DFT results

[DFT (PBE)] Zn3As2 (Pn-3m, no. 224), at 3 GPa (remark: doubtful): average DOS within approximately ±0.2 eV of the Fermi level = 0.154 states/eV per atom
[DFT (PBEsol)] GaAlO3 (R3c, no. 161) (remark: without LO-TO splitting): maximum zone-center phonon frequency (no LO-TO splitting) = 702 cm⁻¹
[r²SCAN+D3(BJ)] ordered WS0.5Se1.5 (P3m1, no. 156): volume = 19.9 Å^3/atom
[DFT (PBEsol)] LiCdPO4 (Pnma), -1.5% uniaxial strain along [100]: volume = 11.5 Å^3/atom; vs experiment: unstrained LiCdPO4 (Pna21): volume 11.54 Å³/atom (diffraction)
[rev-vdW-DF2] Ni11Ge2Se4 (P4mm, no. 99), (001) plane strained biaxially by -2.4%: ε_⊥ (normal to the (001) plane) = 2.323 %
[PET-MAD-S 1.6 (machine-learned potential)] HfO2, sheet, +1.2% biaxial strain in its plane: minimum optical phonon frequency ω_min at the Γ point (imaginary modes negative) = 250.5 cm⁻¹
[DFT (PBEsol)] InNaO (P4/mmm), +2% biaxial strain in the (001) plane: ε_⊥ (normal to the (001) plane) = -0.358 %
[DFT (PBE)] ordered AlP0.5As0.5 (P-4m2, no. 115): lattice constant a = 3.972 Å, unit-cell edge length c = 5.616 Å, crystallographic density D_x = 2.996 g cm⁻³, average nearest-neighbour interatomic distance = 2.418 Å, distance from arsenic to the closest atom in its first coordination shell = 2.462 Å, longest As–neighbour distance in the first coordination sphere = 2.462 Å
[r²SCAN+D4] rhombohedral BiAlO3 (R3c), at 2.5 GPa, started as P1 (remark: doubtful: it includes the strain energy of another functional's geometry): enthalpy relative to the R3c phase = -0.020 meV atom⁻¹
[DFT (PBEsol)] Te (C2/m), at 2 GPa: lattice constant a = 6.481 Å, b-axis length = 4.749 Å, unit-cell edge length c = 5.661 Å, crystallographic density D_x = 7.409 g cm⁻³, average nearest-neighbour interatomic distance = 3.106 Å, distance from tellurium to the closest atom in its first coordination shell = 3.106 Å; vs experiment: Te (hexagonal, P3121) at ambient pressure: density 6247 kg/m³
[r2SCAN meta-GGA] MoOS (F-43m, no. 216) (remark: doubtful: it includes the strain energy of another functional's geometry): ΔE_f = -0.83 eV per atom
[DFT (PBE)] Ti2TaNbSi2Ge2 (Pmm2), +2% biaxial strain in the (010) plane, other dimensions held: D(E_F) = 0.517 states/eV per atom, E_strain = 15.03 meV atom⁻¹, mean in-plane normal stress in the tension-positive convention = 7.326 GPa